[LDA] Br6 Cd1 Ge2 (space group P-3m1): CBM effective mass = 0.32 m_e
[MACE-MPA-0 (machine-learned potential)] GaVO4 (space group Pmc21): volume = 11 Å³/atom
[CHGNet 0.3.0 (machine-learned potential)] Nb1 Si4 W1 (space group C2/m), (001) biaxial strain, ε = -3%: volume = 14 Å³/atom
[PBEsol] CdZnGa4O8 (space group F-43m): CBM effective mass = 0.21 m_e
[PBE+D3(BJ)] ordered Na0.5Li0.5S (space group P3m1), (0001) biaxial strain, ε = +1.5%: calculated direct band gap = 1.322 eV
[PW91] tetragonal SrTiO3 (space group I4/mcm), -3.6% biaxial strain in the (001) plane (remark: doubtful): hole effective mass mh* harmonically averaged over directions = 4.525 m_e
[MACE-MPA-0 (machine-learned potential)] ordered Sc3Mg0.5Cd0.5C (space group Fm-3m), (001) biaxial strain, ε = +1.5%: energy relative to the unstrained structure = 4.235 meV atom⁻¹, mean biaxial stress (tension positive) = 2.304 GPa
[PBEsol] Al1 Mo2 W1 (space group Ama2), under uniaxial strain of +1.2% in the [001] direction: volume = 15 Å³/atom
[LDA] tantala (Ta2O5) (space group Cmmm), (001) biaxial strain, ε = +0.8%: hole effective mass mh* harmonically averaged over directions = 2.133 m_e, energy relative to the unstrained structure = 3.042 meV atom⁻¹, mean biaxial stress (tension positive) = 4.794 GPa
[LDA] Al1 Cu3 (space group P63/mmc): DOS within ~0.2 eV of EF = 0.297 states/eV per atom
[PBEsol] C2 Ta1 Ti1 (space group P4/mmm): second-order elastic constant C13 = 115.4 GPa, second-order elastic constant C33 = 703.8 GPa, second-order elastic constant C44 = 198.7 GPa, Poisson's ratio (Voigt–Reuss–Hill average) = 0.202, aggregate compressional wave velocity VP = 7.838 km/s, S-wave velocity of the polycrystalline material = 4.791 km/s
[rev-vdW-DF2] C1 Si1 Sn1 Ti1 (space group Pmm2): formation energy from the elements = 0.4 eV atom⁻¹
[PBEsol] BiAlO3 (space group R32): mass density = 7.760 g/cm³, mean distance to the closest neighbouring atom = 2.017 angstrom, a-axis lattice constant = 5.483 angstrom, lattice parameter c = 14.00 angstrom, ⟨d⟩ from the Bi site to its 6 NNs = 2.399 angstrom [observed: BiAlO3 (perovskite, R3c): density = 8.201 g/cm³ (from unit-cell volume)]
[LDA] As1 Li2 O6 Ta1 (space group R-3): CBM effective mass = 0.68 m_e
[LDA] ordered Sn0.5Ge0.25Si0.25 (space group P3m1), (0001) biaxial strain, ε = +0.75%: volume = 27 Å³/atom
[PBEsol] La1 Ru3 Si2 (space group P6/mmm), (0001) biaxial strain, ε = +1.5%: volume = 16 Å³/atom [observed: unstrained La1 Ru3 Si2 (P63/m): volume = 16.55 Å³/atom (diffraction)]
[PBEsol+U] FeAlO3 (space group R32): volume = 9 Å³/atom [observed: FeAlO3 (Pna21): volume = 9.82 Å³/atom (30 K, diffraction)]
[HSE06@PBE] ordered In0.25Ga0.25Al0.5P (space group Pm), under uniaxial strain of +0.75% in the [010] direction: calculated bandgap energy = 2.2 eV
[PBE+D3(BJ)] S2 Se2 Sn1 Zr1 (space group P2/m), (100) biaxial strain, ε = -1.5%: longest center-to-vertex distance in the Se coordination polyhedron = 2.736 angstrom, εzz (z normal to the (100) plane) = 1.538 %
[LDA] zinc-blende gallium(III) arsenide, +1.6% uniaxial deformation along [110], cell otherwise fixed: calculated bandgap energy = 0.3 eV [observed: unstrained GaAs (zincblende, F-43m): band gap = 1.43 eV]
[r2SCAN] C2 N3 Ti1 Zr4 (space group I4/mmm): a-axis lattice constant = 3.250 angstrom, lattice parameter c = 22.77 angstrom, mass density = 6.609 g/cm³, mean distance to the closest neighbouring atom = 2.230 angstrom
[PBEsol] Al1 Cu2 O4 Sc1 (space group C2/m): shortest Al–X distance (X in the first shell) = 1.903 angstrom, longest center-to-vertex distance in the Al coordination polyhedron = 1.962 angstrom
[PBE+D3(BJ)] Pt2 Se6 Sn1 (space group P-3m1), under uniaxial strain of -2.4% in the [1-100] direction: strain averaged over the two transverse directions = 1.054 %
[GFN1-xTB (tight binding)] Al1 B5 P6 (space group Amm2): volume = 18 Å³/atom